DFT results

At the r2SCAN meta-GGA level, MoAlB MAB phase shows a lattice parameter a of 3.204 Å, a lattice parameter b of 13.97 Å and a c-axis length of 3.100 Å. Measurements on it find a = 3.21, b = 13.98, c = 3.1 Å (polycrystal, XRD, on the paper's own axes). According to DFT (PBEsol), ordered In0.5GaAl0.5O3 (R3, rhombohedral) has an elastic modulus C44 of 77.91 GPa, a largest normal-mode wavenumber at the simulation cell's Brillouin-zone center of 662.8 1/cm, a mixing energy relative to In3AlO6 and Ga3AlO6 in the R3 structure of 16.48 meV per atom, a VRH Poisson's ratio of 0.309, an isotropic aggregate V_P of 7.246 km/s and a v_t (polycrystal) of 3.809 km/s.